{"compound": "B1 titanium carbide", "system": "-2% [001] uniaxial strain", "method": "DFT-PBEsol", "volume per atom [Å³ per atom]": 10, "lab value": "unstrained TiC (Fm-3m): volume 10.13 Å³/atom (diffraction)"}
{"compound": "Ga3AlSb2As2", "space_group": "Cm", "method": "PET-MAD-S 1.6 (machine-learned potential)", "bulk modulus B [GPa]": 56}
{"compound": "GeSi2O6", "space_group": "C222", "method": "mBJ", "theoretical Eg^dir [eV]": 6.801}
{"compound": "Ga4TeSe2S", "space_group": "P3m1", "method": "PET-OMat-S+D3(BJ) (machine-learned potential)", "G_VRH [GPa]": 17.81, "Hill-averaged Young's modulus [GPa]": 42.85, "elastic stiffness coefficient c11 [GPa]": 86.63, "elastic stiffness coefficient c12 [GPa]": 23.40, "elastic stiffness coefficient c13 [GPa]": 8.60, "elastic stiffness coefficient c33 [GPa]": 19.77}